formula; space group; case; theory; remark; volume per atom [Å³/atom]; experiment
AlIn4P4Sb; Imm2; at 1 GPa; GFN1-xTB (tight binding); -; 26.1; -
InMnPd2; I4/mmm; -; MACE-MPA-0 (machine-learned potential); doubtful: it relaxed to a cell whose proportions differ from the given one's by over 8%; 16.4; -
Bi2CuAgO4; P-6m2; -; r²SCAN; -; 17.8; -
Al5As4InP2; P3m1; -1.5% biaxial strain in the (0001) plane; SevenNet-0 (machine-learned potential); -; 23.0; -
PbSe2Sn2Te; P3m1; -; GGA-PBEsol; -; 28.5; -
Ag2F5In; Cmcm; +1% biaxial strain in the (010) plane; r²SCAN; -; 17.5; -
RuTa5W4; P4/mmm; -; r²SCAN; -; 16.6; -
Ba2CdS3; P-3m1; -; HSE; -; 28.0; Ba2CdS3 (Pnma): volume 27.77 Å³/atom (diffraction)
CoLiN; Pmn21; +3% biaxial strain in the (010) plane; r²SCAN; -; 9.7; -
Ge2HfTa2; P4/mbm; +1% uniaxial strain along [110]; r²SCAN; -; 17.2; -
C13H16Ru; P212121; at 4 GPa; PET-MAD-S 1.6+D3(BJ) (machine-learned potential); -; 7.0; C13H16Ru (P212121) at ambient pressure: volume 8.90 Å³/atom (150 K, diffraction)
C4H12Cl2CoN20; P4nc; at 16 GPa; r²SCAN; -; 7.6; C4H12Cl2CoN20 (P4nc) at ambient pressure: volume 10.23 Å³/atom (153 K, diffraction)
InCu2Sn4; R-3m; -; GGA-PBEsol; -; 22.5; -
AgHfZr2; P4/mmm; -2% biaxial strain in the (110) plane; GGA-PBEsol; -; 20.3; -
AlGaSnBi2; P42/mmc; -; AM05; -; 25.8; -
ClCrS; P3m1; -; rev-vdW-DF2; -; 19.3; -
Fe5NiPt4; Pmmm; -; GGA-PBEsol; -; 13.0; -
FeSi2Zr2; C2/m; -1% uniaxial strain along [001]; GGA-PBEsol; -; 15.6; -
C4Cl6; C2/m; -; PET-MAD-S 1.6+D3(BJ) (machine-learned potential); -; 25.2; -
FeMnNi3Pd2Pt; Pm; at 6 GPa; HSE; doubtful: the cell isn't fully relaxed; 13.3; -
Fe8Co3Pt2Ni3; Amm2; -0.8% biaxial strain in the (100) plane; PET-OMat-S (machine-learned potential); -; 11.9; -
ZnO; R3m; -1% biaxial strain in the (10-10) plane; HSE; -; 11.9; unstrained ZnO (P63mc): volume 11.90 Å³/atom (298 K, diffraction)
BaO2Sr; P-6m2; -; GGA-PBEsol; -; 18.2; -
CsCrTe2; R3m; at 2 GPa; SCAN; -; 30.9; -